Computed values

crystal & symmetry & theory & volume per atom [Å3/atom] & experimental value \\
\hline
Au₂Ho & I4/mmm, #139 & r²SCAN & 20.4 & volume 20.15 Å³/atom (diffraction) \\
As₃PdPt₄Sr₂ & P4̄m2, #115 & r²SCAN & 19.9 & - \\
CuV2Se4 & Pm & r²SCAN & 20.2 & - \\
CoO₅Ra₃ & I4/mcm, #140 & r2SCAN+U & 18.6 & - \\
Hf₂PtRh & Cmcm, #63 & r²SCAN & 18.1 & - \\
F₅MnZn & P2₁/c, #14 & r2SCAN+U & 12.3 & - \\
Sc3FeCo8 & R3m & r²SCAN & 13.1 & - \\
La₂O₆Pu & Immm, #71 & r2SCAN+U & 14.2 & - \\